Crystal	Space group	Method	Remark	Result	measured
Ti2Mn4Al3	P-3m1	r2SCAN	-	maximum local moment m_max 3.11 μ_B; magnetic polarization J 0.00 T; modulus of the electron spin polarization P(E_F) 0.00 %	-
AlTi2V2N3	P63/mmc	r2SCAN	-	maximum local moment m_max 0.92 μ_B; magnetic polarization J 0.00 T; modulus of the electron spin polarization P(E_F) 0.00 %; energy advantage of parallel spin alignment over the best alternative arrangement -53 meV per magnetic atom	-
B-site ordered inverse spinel NFO	#91	r2SCAN+U	-	maximum local moment m_max 3.94 μ_B; magnetic polarization J 0.32 T; energy advantage of parallel spin alignment over the best alternative arrangement -208 meV per magnetic atom	NiFe2O4 (Fd-3m): ordered moment 4.73 μB (for Fe, octahedral site, neutron diffraction), saturation magnetisation 0.33 T (298 K)
Ca5Ga3	#140	r2SCAN	the magnetic order is undecided	maximum local moment m_max 0.07 μ_B; magnetic polarization J 0.01 T; modulus of the electron spin polarization P(E_F) 11 %; energy advantage of parallel spin alignment over the best alternative arrangement 3 meV per magnetic atom	-
Hf2Mn	Fd-3m	r2SCAN	-	maximum local moment m_max 3.02 μ_B; magnetic polarization J 0.00 T; modulus of the electron spin polarization P(E_F) 0.00 %; energy advantage of parallel spin alignment over the best alternative arrangement -119 meV per magnetic atom	-
Zr4Ti3	#174	r2SCAN	-	maximum local moment m_max 0.62 μ_B; magnetic polarization J 0.02 T; modulus of the electron spin polarization P(E_F) 5 %	-
Ba3FeSbO7	#107	r2SCAN	-	maximum local moment m_max 3.70 μ_B; magnetic polarization J 0.00 T; energy advantage of parallel spin alignment over the best alternative arrangement -215 meV per magnetic atom	-
Hf3WN4	Pm-3m	r2SCAN	the magnetic order is undecided	maximum local moment m_max 0.17 μ_B; magnetic polarization J 0.04 T; modulus of the electron spin polarization P(E_F) 8 %; energy advantage of parallel spin alignment over the best alternative arrangement 3 meV per magnetic atom	-
LiFe8O12	#1	r2SCAN+U	-	maximum local moment m_max 3.94 μ_B; magnetic polarization J 0.53 T; energy advantage of parallel spin alignment over the best alternative arrangement -221 meV per magnetic atom	-
Fe5Ge2	#12	r2SCAN	-	maximum local moment m_max 2.74 μ_B; magnetic polarization J 1.75 T; modulus of the electron spin polarization P(E_F) 38.7 %; energy advantage of parallel spin alignment over the best alternative arrangement 73 meV per magnetic atom	-
MnHf8Te6	#59	r2SCAN+rVV10	-	maximum local moment m_max 2.82 μ_B; magnetic polarization J 0.00 T; modulus of the electron spin polarization P(E_F) 0.00 %; energy advantage of parallel spin alignment over the best alternative arrangement -4 meV per magnetic atom	-
KTi12Se16	#2	r2SCAN	-	maximum local moment m_max 0.70 μ_B; magnetic polarization J 0.00 T; modulus of the electron spin polarization P(E_F) 0.00 %	-
CeZrF7	#4	r2SCAN+rVV10	the magnetic order is undecided	maximum local moment m_max 0.93 μ_B; magnetic polarization J 0.08 T; energy advantage of parallel spin alignment over the best alternative arrangement 0.0 meV per magnetic atom	-
Co2VAl	Fm-3m	r2SCAN	-	maximum local moment m_max 1.12 μ_B; magnetic polarization J 0.50 T; modulus of the electron spin polarization P(E_F) 100 %; energy advantage of parallel spin alignment over the best alternative arrangement 99 meV per magnetic atom	ordered moment 0.92 μB (for Co), saturation moment per atom 0.412 μB (L2_1/B2, partial B2 disorder)
FePd12Sn3	#123	r2SCAN	the magnetic order is undecided	maximum local moment m_max 3.64 μ_B; magnetic polarization J 0.22 T; modulus of the electron spin polarization P(E_F) 27 %; energy advantage of parallel spin alignment over the best alternative arrangement 3 meV per magnetic atom	-
TiV3	Fm-3m	r2SCAN	-	maximum local moment m_max 1.71 μ_B; magnetic polarization J 0.17 T; modulus of the electron spin polarization P(E_F) 3 %	-
HfVF6	#225	r2SCAN+U	-	maximum local moment m_max 2.27 μ_B; magnetic polarization J 0.00 T; energy advantage of parallel spin alignment over the best alternative arrangement -2 meV per magnetic atom	-
MnCuGa	#194	r2SCAN	-	maximum local moment m_max 3.85 μ_B; magnetic polarization J 0.00 T; modulus of the electron spin polarization P(E_F) 0.00 %; energy advantage of parallel spin alignment over the best alternative arrangement -34 meV per magnetic atom	-
CrO2	Pnma	HSE06	-	maximum local moment m_max 1.76 μ_B; magnetic polarization J 0.75 T; energy advantage of parallel spin alignment over the best alternative arrangement 28 meV per magnetic atom	CrO2 (P42/mnm): saturation magnetisation 0.647 T (298 K)
FeAl2O4	I41/amd	r2SCAN+U	-	maximum local moment m_max 3.31 μ_B; magnetic polarization J 0.00 T; energy advantage of parallel spin alignment over the best alternative arrangement -15 meV per magnetic atom	-
spinel cobalt rhodium oxide	-	HSE06	-	maximum local moment m_max 2.52 μ_B; magnetic polarization J 0.00 T; energy advantage of parallel spin alignment over the best alternative arrangement -4 meV per magnetic atom	ordered moment 3.11 μB (for Co, at 4 K, by neutron diffraction, on a powder)
Ta2FeB2	#127	r2SCAN	-	maximum local moment m_max 2.19 μ_B; magnetic polarization J 0.00 T; modulus of the electron spin polarization P(E_F) 0.00 %; energy advantage of parallel spin alignment over the best alternative arrangement -52 meV per magnetic atom	-
V3BO6	#62	r2SCAN+U+rVV10	the magnetic order is undecided	maximum local moment m_max 1.50 μ_B; magnetic polarization J 0.73 T; energy advantage of parallel spin alignment over the best alternative arrangement 1 meV per magnetic atom	-
Ca3V2Si4O14	C2/c	r2SCAN+U	-	maximum local moment m_max 1.46 μ_B; magnetic polarization J 0.00 T; energy advantage of parallel spin alignment over the best alternative arrangement -7 meV per magnetic atom	-